interfacial N dangling bond backed by two Si and one Ga, with F added, in Si3N4 on the polar faces of Al0.25Ga0.75N, Al0.25Ga0.75N(0001) metal face/a-Si3N4 interface 1, 1.4 Å into the Si3N4 by r2SCAN (remark: one site in one model; one charge is only metastable; the glass itself may hold the carrier; a lower structure may be missing; the passivant doesn't stay bonded at the defect; the defect moves or rebonds away from this site; a nearby site is lower; a lower state of another sort isn't counted; the same calculation in HSE06 missed its lab check) → 0/-1 CTL relative to the Al0.25Ga0.75N VBM 0.44 eV
otherwise clean InN(11-20), reaction NH2* → NH* + H* (decomposition of an adsorbed fragment; the group's H moves to a surface N atom that is three or more bonds from its site, and its N atom bonds to a surface In atom that is two bonds from its site) at two bonded surface atoms (In-NH2 and N-H), 1.40 nm² cell by transition-state theory on HSE06-D3(BJ)//r²SCAN+rVV10 (remark: r2SCAN+rVV10 missed its lab check on barriers) → log10 k (k in s⁻¹) at 400 °C 4.7, log10 k (k in s⁻¹) at 550 °C 6.1, log10 k (k in s⁻¹) at 700 °C 7.0
clean Si(001)-2×1, band of the Ge-Si stretch of SiH bonded to two Cl and Ge (one mode per cell) at the reacting site after the step SiH2Cl2(g) → SiHCl2* + H* (at neighbouring atoms of two dimers in one row (bare Ge and bare Ge)), 2.4 nm² cell by PBEsol (remark: the product may have lower forms) → average bond length for the stretching mode 2.368 Å
gas-phase ligand exchange MoOCl4 + Al(N(CH3)2)3 → MoO(N(CH3)2)Cl3 + Al(N(CH3)2)2Cl by transition-state theory with Eckart tunneling on ωB97M-V//ωB97X-D3(BJ) (ωB97X-V for some structures) (remark: not checked against measurements; in ωB97M-V at 300 °C it's limited by collisions, so only an upper bound; overstated, as the saddle lies below the reactants) → log₁₀[k∞(100 °C)/(cm³ molec⁻¹ s⁻¹)] -9.7, log₁₀[k∞(200 °C)/(cm³ molec⁻¹ s⁻¹)] -9.6, log₁₀[k∞(300 °C)/(cm³ molec⁻¹ s⁻¹)] -9.7, log₁₀[k∞(400 °C)/(cm³ molec⁻¹ s⁻¹)] -10.1
amorphous In-Ga-Zn-O (In:Ga:Zn = 4:1:1), Zn atom (bonded to 4 O; 3.98 Å from the defect) at an O vacancy (charge +2; the missing O was bonded to 2 In and 1 Ga; nearest metals Ga at 2.2 Å, In at 2.3 Å, In at 2.4 Å, Zn at 3.0 Å and In at 3.0 Å) by LAK on r²SCAN geometries (remark: such values missed their lab check; a learned potential made the glass; includes a lasting rearrangement of the glass) → C_Q (e²qQ/h) of ⁶⁷Zn 15.6 MHz
an O vacancy holding one H in amorphous InGaZnO4 of low density (5.24 g/cm³), mean over sites by DD-PBE0 + transition-state theory with r²SCAN prefactors (remark: a learned potential made the glass; not checked against measurements) → base-10 logarithm of the transition-state-theory rate (per second) for metal-bound H to hydroxyl conversion over the lowest barrier, q = +1, 100 °C -4.2, base-10 logarithm of the transition-state-theory rate (per second) for metal-bound H to hydroxyl conversion over the lowest barrier, q = +1, 250 °C 0.8
ferroelectric Pca2_1 Hf0.5Zr0.5O2(001) film sandwiched between Ta-terminated TaC(111) electrodes under short-circuit conditions, 8 cation planes thick, ordered alloy, rock-salt TaC strained to fit the film, abrupt single-domain model, polarization counted from cubic fluorite, polarized from bottom to top, with one O moved from the film's outermost layer into the electrode at the top interface, one per 79 Å², neutral cell by PBEsol on r²SCAN+rVV10 geometries (remark: the same calculation in r2SCAN+rVV10 missed its lab check; an electrode reconstructed; the defect may be spread over several sites) → O transfer energy from the film into the electrode 2.87 eV
zircon-type hafnium silicate, Ti_Hf–F_O, charge 0, spin 1/2, about Cs symmetry, nucleus: O with 1 Si at 1.62 Å, 1 Ti at 2.01 Å and 1 Hf at 2.21 Å, 2.01 Å from the atom with the most spin by r²SCAN on HSE06 geometries (remark: in a test radical the isotropic part was over 25% off the all-electron value) → isotropic ¹⁷O hyperfine constant A_iso 3.57 MHz, ¹⁷O dipolar hyperfine coupling T (A∥ = a_iso + 2T) -1.53 MHz
Ti substituting for Co at the symmetric Σ3 [1-10] tilt grain boundary with (112) boundary plane in fluorite CoSi2, one segregated atom for every 1.04 nm² of boundary by RPBE (remark: not checked against measurements) → segregation energy from its most stable form, off the lattice sites beside an empty Co site, in bulk CoSi2 (negative if bound) (most stable site) -0.52 eV
amorphous Ga-Zn-O with Ga:Zn = 5:1, O atom (bonded to 3 Ga; 3.41 Å from the defect) at an O vacancy (charge 0; the missing O was bonded to 3 Ga; nearest metals Ga at 1.5 Å, Ga at 1.6 Å, Ga at 2.8 Å, Ga at 3.1 Å and Ga at 3.7 Å) by r2SCAN (remark: not checked against measurements; a learned potential made the glass; with the core hole its sign may differ) → initial-state ΔBE(O 1s) vs. the O mean in the defect-free film 0.11 eV, initial-state O 1s core-level shift (CLS) from the same atom's binding energy in the pristine structure 0.08 eV
CH3N(CH3)CH2CH adsorbed on Al-terminated NiAl(100) by rev-vdW-DF2 → net Bader charge of the adsorbate -1.55 e, work function shift on adsorption at 1 adsorbate per 1.0 nm² -0.89 eV, highest harmonic vibrational frequency of the adsorbate 3023 cm⁻¹
gaseous AlF, name: aluminium monofluoride by binary-encounter-Bethe (BEB) theory on G0W0 levels//ωB97X-D3(BJ) (remark: not checked against measurements) → electron kinetic energy at the ionisation cross-section peak (E_peak) 69 eV
clean m-ZrO2(-111), surface Zr atom (bonded to 6 O, and to S of the adsorbate; 1.1 Å below the adsorbate-free surface's top heavy atom) beside intact adsorbed BuSH, 0.75 nm⁻² coverage by r²SCAN ΔSCF on r²SCAN+rVV10 geometries (remark: its lab check passed, but had no case like this; at best metastable, as a reacted form is lower; less sure for a transition metal in a compound) → ΔBE(Zr 3d5/2) vs. the substrate peak 0.07 eV, Zr 3d5/2 XPS shift due to initial-state effects, measured from the substrate's own peak 0.12 eV, ΔBE_final(Zr 3d5/2) vs. substrate peak -0.05 eV
HCOOH* → CHOH* + O* on Mo(321) precovered with 6.3 Br/nm², A = 1.11 nm² by rev-vdW-DF2 (remark: not checked against measurements) → reaction energy with each species adsorbed separately -1.24 eV
OH-terminated amorphous SiO2 (4.1 OH nm⁻²), etch step (*O)3SiF + Cl2(g) → (*O)2SiClF + *OCl (Cl2 breaking the Si-O back bond), cleavage of the 1.63 Å bond of the Si initially coordinated by F at 1.59 Å and O at 1.60, 1.63 and 1.63 Å, cell area 1.45 nm² by r²SCAN+rVV10 (remark: its electronic state is in doubt; one patch of a glass that a learned potential made; one site of one small amorphous model; the reference surface relaxed to a lower form; the surface is metastable, as it has a lower form) → Si-Cl distance at the transition state (a bond that the reaction forms) 2.14 Å, O-Cl distance at the transition state (a bond that the reaction forms) 2.31 Å, scissile Cl–Cl bond length in the transition-state geometry 2.59 Å, silicon–oxygen separation in the transition state for the bond that breaks 2.18 Å
product complex of the gas-phase silylation Ir(acac)3 + SiH4 → Ir(SiH3)(acac)2 + Hacac, singlet; Hacac: acetylacetone (enol), acac: acetylacetonate by ωB97X-D3(BJ) → entropy change from the isolated reactants at 298 K and 1 bar -113.0 J/(mol K), O–H distance for the extra bond between the two reactants 1.61 Å, Mayer bond index of the additional O–H bond joining the two reactants 0.16, net Hirshfeld charge on the first reactant moiety -0.08 e
reactant complex of the gas-phase protolysis Co(tmeda)Cl2 + CH3CH(CH3)OH → Co(CH3CH(CH3)O)(tmeda)Cl + HCl, quartet; tmeda: tetramethylethylenediamine by ωB97X-D3(BJ) → entropy change from the isolated reactants at 298 K and 1 bar -184.3 J/(mol K), net Hirshfeld charge on the first reactant moiety -0.08 e, net spin population on the first reactant fragment 2.97
bare rhodium (111) substrate, band of the symmetric Rh-C stretch of CH bonded to two C and Rh (mixed with the skeletal bend at CH bonded to two C and Rh; 2 modes per cell) at the reacting site before the step C5H5* + H* → CpH (earlier: CpH dissociates at a bond to H), simulation cell of 1.0 nm² by rev-vdW-DF2 → average bond length for the stretching mode 2.194 Å
scandium-doped wurtzite Zn0.67Mg0.33O (12.5% of the cation sites) with 6.25% compensating cation vacancies, zero stress, one Zn23Mg16Sc6O48 special quasirandom structure (SQS) by r²SCAN+rVV10 → volume per cation 23.68 Å^3, c/a ratio 1.466, mean wurtzite internal parameter u 0.4212
In-doped polar orthorhombic ZrO2 (Pca2₁) with In on 6.25% of cation sites and charge-compensating vacancies on 1.56% of O sites, (111)-oriented film at +2% biaxial strain, single Zr30In2O63 special quasirandom structure, lowest unconstrained polarization-switching path found for 32 formula units by HSE06 on r²SCAN+rVV10 geometries (remark: not checked against measurements; its saddle is one of uniform reversal) → energy barrier to polarisation reversal, ΔEb 13.2 meV per formula unit
NH2 adsorbate on a bare diamond(100) slab, symmetric (2×1) dimer reconstruction, coverage 0.99 × 10¹⁴ cm⁻², molecular state by r²SCAN+rVV10 (remark: this method missed its lab check) → ΔE_ads (negative means binding) -3.67 eV
amorphous In-Ga-Zn oxide (In:Ga:Zn = 1:2:1), O atom (bonded to 3 Ga and 1 Zn; 2.72 Å from the defect) at an O vacancy holding two H (charge 0; as two H on metals; the missing O was bonded to 2 Ga and 1 Zn; nearest metals Ga at 1.7 Å, Zn at 2.6 Å, Ga at 2.6 Å, Ga at 3.1 Å and Ga at 3.1 Å) by HSE06 on r²SCAN geometries (remark: such values missed their lab check; a learned potential made the glass; includes a lasting rearrangement of the glass) → ¹⁷O C_Q 4.13 MHz
amorphous In-Ga-Zn-O (In:Ga:Zn = 1:3:6), O atom (bonded to 1 Ga and 2 Zn; 2.97 Å from the defect) at an O vacancy holding two H (charge +2; as one H on metal and a hydroxyl; the missing O was bonded to 4 Zn; nearest metals Zn at 1.8 Å, Zn at 2.1 Å, Zn at 2.7 Å, Zn at 2.9 Å and Ga at 3.5 Å) by HSE06 on r²SCAN geometries (remark: such values missed their lab check; a learned potential made the glass) → ¹⁷O C_Q 4.16 MHz
zinc oxide, Ga_Zn–Ag_Zn, charge +1, spin 1/2, about C1 symmetry, nucleus: O with 4 Zn at 1.97 to 2.02 Å, 3.04 Å from the atom with the most spin by r²SCAN on HSE06 geometries → ¹⁷O CQ 0.32 MHz, spin-up minus spin-down electron count in the atom's Voronoi cell 0.015 electrons
α-alumina (R-3c), Co_Al defect, charge +1, spin 1/2, about C3 symmetry, nucleus: O with 1 Co at 1.86 Å and 3 Al at 1.88 to 2.04 Å, 1.86 Å from the atom with the most spin, mean of 3 alike by r²SCAN on HSE06 geometries → ¹⁷O CQ -5.54 MHz, spin-up minus spin-down electron count in the atom's Voronoi cell 0.033 electrons
aluminum nitride, Ca_Al–C_N, charge -1, spin 1/2, about C3v symmetry, nucleus: Ca with 3 N at 2.19 to 2.20 Å and 1 C at 2.25 Å, part of the defect, 2.25 Å from the atom with the most spin by HSE06 → ⁴³Ca nuclear quadrupole coupling constant -4.00 MHz, nuclear quadrupole coupling asymmetry η 0.00, spin-up minus spin-down electron count in the atom's Voronoi cell 0.085 electrons, PAW-sphere s spin population of the atom 0.026 electrons, PAW-sphere p spin population of the atom 0.014 electrons, d contribution to the site's PAW-sphere spin magnetisation 0.050 electrons
bilayer of MoSiGeN4 (N-Ge-N-Mo-N-Si-N from the bottom) on WSi2N4 in AbBcBbA CaAbAaC stacking, registry given bottom first, anions in caps, strained to a shared lattice constant a by r²SCAN+rVV10 (remark: not checked against measurements) → energy vs. the AbBcBbA BcCaCcB stacking 4.19 meV per unit cell, perpendicular distance between facing atomic planes of neighbouring layers 2.939 Å, ΔV (top vacuum − bottom vacuum) 480.5 mV, wavenumber of the rigid-layer shear mode 16.0 cm⁻¹, rigid-layer breathing mode frequency 30.1 cm⁻¹, transferred electron density Δn (bottom layer → top layer) 1.87 ×10¹² cm⁻²
SiCl4 adsorbed on Ni/Si-terminated NiSi(111) precovered with 1.9 (Cp) per nm², 1.54 nm² cell by RPBE//rev-vdW-DF2 (remark: the same calculation in rev-vdW-DF2 missed its lab check on clean surfaces; the clean surface's cell may differ in width) → change in E_ads with respect to the pristine surface (positive = less strongly bound) -0.02 eV
SiO2 on Si0.75Ge0.25(110) pseudomorphic to Si, Si atom (bonded to 1 O at 1.64 Å, 1 N at 1.82 Å and 2 Si at 2.43 to 2.47 Å; bonded to the added N; 0.8 Å into the Si0.75Ge0.25 from the interface) at a Si dangling bond (backed by three Si, a centre of the Pb family) with N in place of the Si (charge 0; 1.2 Å into the Si0.75Ge0.25 from the interface) in a stack by r²SCAN ΔSCF on HSE06 geometries (remark: atoms' shifts narrowly missed their lab check; one small model of the interface; the frozen core made Si's shifts 12% too large in test molecules) → Si 2p core-level shift (CLS) referenced to the same atom in the defect-free cell 1.03 eV
Si-H bond cleavage in Si(CH3)3-H, a cluster model of H-rich SiC or SiCO, by aqueous OH⁻, 3 extra explicit H2O, [etchant] = 1 M, associative pathway by PBE0-D3(BJ)/SMD//B3LYP-D4 (remark: this method missed its lab check; the change with temperature is unreliable) → log10 of the reaction rate per bond in 1/s from the Eyring equation at 80 °C with 1 M etchant -1.1
hexagonal PRuTi (P-62m) by r2SCAN (remark: the lattice has imaginary phonons at 295 K in one or more functionals) → a-axis lattice constant 6.2235 Å, c-axis length 3.6632 Å [experiment: a = 6.325 Å (powder X-ray diffraction)]
amorphous Ga-Zn-O with Ga:Zn = 1:1, Zn atom (neighbours O at 1.93, 1.98, 2.05 and 2.12 Å; nearest metal Zn at 2.60 Å; 4.77 Å from the defect) at an O vacancy holding one H (charge 0; as H on metal; the missing O was bonded to 1 Ga and 2 Zn; nearest metals Ga at 1.7 Å, Zn at 2.0 Å, Zn at 2.1 Å, Ga at 2.9 Å and Zn at 3.3 Å) by HSE06 on r²SCAN geometries (remark: not checked against measurements; a learned potential made the glass; it may ionize in a larger cell; the isotropic part lacks core polarization; this form is never the stable one in HSE06) → ⁶⁷Zn Fermi contact coupling constant 19.2 MHz, principal ⁶⁷Zn HFCC (smallest in magnitude) 18.8 MHz, principal value of A(⁶⁷Zn) with the second-largest magnitude 18.9 MHz, ⁶⁷Zn HFC tensor principal value of greatest magnitude 19.8 MHz